We ran PET-OMAD-S (machine-learned potential) on ordered GaAlSTe1.5Se0.5 (P1) and found that its bulk elastic modulus is 25 GPa. When Ti2MoC3 (Pnma) is calculated with r²SCAN, the V/N is 10.1 A^3/atom. We ran PBEsol+D3(BJ) on AuBO2 (C2/c) and found that its conduction-band effective mass is 0.76 mₑ. We ran r²SCAN0 on Ni_Si (site 2 of 2) in pseudowollastonite-type SrSiO3 (substituted fraction x = 1/6) (remark: doubtful) and found that its calculated largest E_g near the Fermi energy is 3.287 eV. We ran HSE12 on a (110) slab of ScAgCuIn (F-43m) (t_film = 13.8 Å) and found that its average DOS within approximately ±0.2 eV of the Fermi level is 0.340 states/eV per atom. When Cd6MgMnS4Se4 (P2/m) is calculated with r²SCAN, the E_form is -0.81 eV/atom. When UBiTe (P4/nmm) is measured, the saturation moment per atom is 0.7333 μB (single crystal, along c, 2 K, VSM magnetisation against field). When UBiTe (P4/nmm) is calculated with r²SCAN, the net magnetic moment μ is 0.93 Bohr magnetons per atom. When Cd_Zn⁰ (site 3 of 3) in Cd3HgZn3S7 (R3m) (simulation box of 42 atoms) is calculated with PBEsol, the calculated largest E_g near the Fermi energy is 0.641 eV and the calculated electronic gap between occupied and empty levels is 0.641 eV. When LiRaAgAs2 (I-4m2) is calculated with PBEsol, the E_form is -0.65 eV/atom. When RaZnPF (P4/nmm) is calculated with HSE06, the V/N is 21.7 A^3/atom. We ran WC on EuIrPt (Imma) and found that its average DOS within approximately ±0.4 eV of the Fermi level is 2.391 states/eV per atom, its near-E_F spin polarization is 78.59 % and its largest single-site spin moment (m_max) is 6.590 Bohr magnetons. When Ni_Fe⁰ (next to 3 Fe, 8 Ni and 1 Pd) in Fe4PdNi7 (P-1) (24-atom supercell, referenced to the pure elements) is calculated with r²SCAN, the formation energy E_f is -0.05 eV.